PET-MAD-S 1.6 (machine-learned potential) run on monoclinic Ge2BiSbTe6 (space group Cm, monoclinic) finished: atomic volume = 31.5 Å^3/atom
LDA run on Ruddlesden–Popper K2NiF4 (remark: not the ground state) finished: atomic volume = 13.8 Å^3/atom; vs measured: volume = 15.06 Å³/atom (diffraction)
PET-OMAD-S (machine-learned potential) run on tetragonal MgPd5Al4 (space group P4/mmm, tetragonal), (100) plane strained biaxially by -1% finished: atomic volume = 14.3 Å^3/atom
N12 run on orthorhombic Si5Ge2Sn3 (space group Imm2, orthorhombic) finished: atomic volume = 24.1 Å^3/atom
PBEsol run on rhombohedral NaScO2 (space group R-3m, rhombohedral) finished: atomic volume = 14.1 Å^3/atom; vs measured: volume = 11.77 Å³/atom (diffraction)
r2SCAN run on LiAs3O8 (space group C2/m), +3% biaxial strain in the (001) plane finished: atomic volume = 12.1 Å^3/atom
EAM (force field) run on tetragonal Ta2Co (space group I4/mcm, tetragonal), (110) plane strained biaxially by -1% finished: atomic volume = 15.6 Å^3/atom; vs measured: unstrained Ta2Co (I4/mcm): volume = 15.49 Å³/atom (diffraction)
r2SCAN run on tetragonal Si3Ge7 (space group I-4m2, tetragonal), +0.8% [100] uniaxial strain finished: atomic volume = 22.0 Å^3/atom
AM05 run on CoW3 (space group Fm-3m) finished: atomic volume = 14.4 Å^3/atom
r2SCAN run on Co4Rh5Zn (space group P4/mmm) finished: atomic volume = 12.9 Å^3/atom
PBEsol run on orthorhombic Mg4Sn3 (space group Immm, orthorhombic), external pressure of 1 GPa finished: atomic volume = 22.6 Å^3/atom
MACE-MPA-0 (machine-learned potential) run on monoclinic FeCo4Zn (space group C2/m, monoclinic) finished: atomic volume = 11.6 Å^3/atom
SevenNet-l3i5 (machine-learned potential) run on PbOsF6 (space group R-3) finished: atomic volume = 13.8 Å^3/atom
PBEsol run on LaCr2SiGeC (space group P4mm) finished: atomic volume = 14.4 Å^3/atom
r2SCAN run on hexagonal Mg2Ni (space group P6222) finished: atomic volume = 16.6 Å^3/atom; vs measured: volume = 17.25 Å³/atom (diffraction)
PBEsol run on orthorhombic BaTiBi2 (space group Cmcm, orthorhombic) finished: atomic volume = 32.2 Å^3/atom
r2SCAN run on monoclinic K4NiPdSe4 (space group C2/m, monoclinic) finished: atomic volume = 26.4 Å^3/atom
HSE06 run on hexagonal MgCd5Se6 (space group P-62m, hexagonal) finished: atomic volume = 27.2 Å^3/atom
PET-OMat-S (machine-learned potential) run on rhombohedral GaB4P5 (space group R3m, rhombohedral), (0001) plane strained biaxially by -1% finished: atomic volume = 13.1 Å^3/atom
PET-OMAD-S (machine-learned potential) run on orthorhombic HgCdZnSe3 (space group Imm2, orthorhombic) finished: atomic volume = 26.3 Å^3/atom
r2SCAN+D3(BJ) run on triclinic HfPtS4 (space group P1, triclinic) finished: atomic volume = 20.7 Å^3/atom
PBEsol run on trigonal BaFeSbO6 (space group P312, trigonal), ferromagnetic order finished: atomic volume = 14.5 Å^3/atom
PBEsol run on tetragonal Ca2InBi5 (space group I4/mmm, tetragonal) finished: atomic volume = 29.1 Å^3/atom
r2SCAN+rVV10 run on monoclinic ZrWS3Se (space group Pm, monoclinic), +1.5% [001] uniaxial strain finished: atomic volume = 20.8 Å^3/atom
r2SCAN run on Cd7Se3Te4 (space group R3m) finished: atomic volume = 32.5 Å^3/atom
PBEsol run on hexagonal Zr6SiSb2 (space group P-62m, hexagonal) finished: atomic volume = 21.1 Å^3/atom
PET-OMat-S (machine-learned potential) run on tetragonal Ti2Ta2N3 (space group I4/mmm, tetragonal) finished: atomic volume = 11.4 Å^3/atom
PBEsol run on orthorhombic VSnO4 (space group Pmn21, orthorhombic) finished: atomic volume = 12.1 Å^3/atom
r2SCAN+D3(BJ) run on rhombohedral Li2TeI6 (space group R-3, rhombohedral) finished: atomic volume = 35.0 Å^3/atom
r2SCAN run on orthorhombic Cs2PtAs2 (space group Cmcm, orthorhombic) finished: atomic volume = 34.5 Å^3/atom
PET-OMat-S (machine-learned potential) run on wolframite-type NiMoO4 (space group P2/c), at 20 GPa finished: atomic volume = 9.9 Å^3/atom
PBEsol run on monoclinic BaSrTiS4 (space group P21/m, monoclinic) finished: atomic volume = 26.0 Å^3/atom